DFT results

Formula & Method & log10(aqueous solubility in mol/kg) at pH 13, 1 V \\
\hline
calcium scandium silicate garnet & a Pourbaix diagram (r2SCAN, with tabulated energies of ions and oxides) & -6.7 \\